DFT results

At the Meep, on r2SCAN+rVV10 level, Ni4As3Se5 [R3] shows a wire-grid extinction ratio at 248 nm of 26.5 dB and a wire-grid transmittance at 248 nm of 46 %.
At the hybrid DFT (HSE06) level, Pb4GeTeS4 [R3m] shows a calculated band gap of 0.9 eV.
According to Boltzmann equation in r2SCAN, with Hg's mass set to 65.4, CuHg2InS4 [I-4] (temperature: 300, mass of: Hg, mass: 65.4) (remark: without scattering by electrons) has a mean lattice thermal conductivity at 300 K by the Boltzmann equation in r2SCAN, with one element's mass changed of 2.28 W/(m K), a lattice thermal conductivity in its best direction at 300 K by the Boltzmann equation in r2SCAN, with one element's mass changed of 2.43 W/(m K), a lattice thermal conductivity in its worst direction at 300 K by the Boltzmann equation in r2SCAN, with one element's mass changed of 2.21 W/(m K), a ratio of the best direction's lattice thermal conductivity to the worst's at 300 K by the Boltzmann equation in r2SCAN, with one element's mass changed of 1.10, a mean lattice thermal conductivity with one isotope of each element at 300 K by the Boltzmann equation in r2SCAN, with one element's mass changed of 2.29 W/(m K) and a lattice thermal conductivity along a at 300 K by the Boltzmann equation in r2SCAN, with one element's mass changed of 2.21 W/(m K).
According to strained cells' levels (r2SCAN, without spin-orbit coupling), Pt3Ta2Se8 [Pbam] has a holes' deformation potential of 1.5 eV.
At the r2SCAN, static, by perturbation theory level, LiNbO3-type TiMgO3 shows a powder's static d of 11.45 pm/V and a largest static d for like polarisations of 22.20 pm/V.
According to Boltzmann equation in r2SCAN+rVV10, BiSbTe3 [R3m] has a share of the lattice thermal conductivity that is tunnelling between modes at 300 K by the Boltzmann equation in r2SCAN of 7.56 %, a ratio of the best direction's lattice thermal conductivity to the worst's at 300 K by the Boltzmann equation in r2SCAN of 2.95, a lattice thermal conductivity in its worst direction at 300 K by the Boltzmann equation in r2SCAN of 0.63 W/(m K), a mean width of the phonons, as a share of their frequency, at 300 K by the Boltzmann equation in r2SCAN of 2.77 % and a mean lattice thermal conductivity at 300 K by the Boltzmann equation in r2SCAN of 1.44 W/(m K). Experimentally, BiSbTe3 (R-3m) has a thermal conductivity of 1 W/(m K) (lattice part, p-type).
According to HSE06, on the structure from r2SCAN, monoclinic TaInO4 has an electronic permittivity in HSE06 of 4.25.
At the r2SCAN+rVV10 level, Ba2GeSe2S2 [Ama2] shows a net magnetic moment of 0.0 μB per atom.
At the Boltzmann equation in r2SCAN+U level, K2Cu3Ge5O14 [P-1] (remark: without scattering by spins) shows a ratio of the best direction's lattice thermal conductivity to the worst's at 300 K by the Boltzmann equation in r2SCAN+U of 2.46, a lattice thermal conductivity in its worst direction at 300 K by the Boltzmann equation in r2SCAN+U of 1.27 W/(m K) and a mean lattice thermal conductivity in r2SCAN+U at 300 K of 2.26 W/(m K).
According to hybrid DFT (HSE06), HgCu2SiSeS3 [Cm] has a calculated least direct gap of 1.39 eV.
At the DFT (r2SCAN) level, Mo3B2 [P4/mbm] shows a spin polarisation of the current, negative for the minority spin of 0.00 %, a lowest plasma frequency of any direction of 5.13 eV, a highest plasma frequency of any direction of 5.96 eV, a resistivity times mean free path of 9.1 10⁻¹⁶ Ω m², a resistivity times mean free path, along the best axis of 8.6 10⁻¹⁶ Ω m² and a resistivity times mean free path, along the worst axis of 10.2 10⁻¹⁶ Ω m².
According to DFT (r2SCAN), NbCs2F6 [P-3m1] has a bulk modulus of 26 GPa.
At the DFT (r2SCAN) level, double perovskite RuLa2LiO6 shows a largest atomic moment of 1.55 μB, a magnetisation of 0.00 T and a lead of parallel spins over the best other order of -18 meV per magnetic atom. Measurements on it find an ordered moment of 2.2 μB (powder, for Ru, neutron diffraction).
According to AMSET (on r2SCAN's bands), GaDy3O6 [Cmc21] has a mobility of electrons in the photodiode of 75.2 cm²/(V s) and a mobility of holes in the photodiode of 7.2 cm²/(V s).
At the DFT (r2SCAN) level, AuRh2Ba6 [P-31m] shows a formation energy of -0.3 eV per atom.
At the DFT (r2SCAN) level, ZnOs2Ti3 [P4/mmm] shows a calculated band gap of 0.0 eV.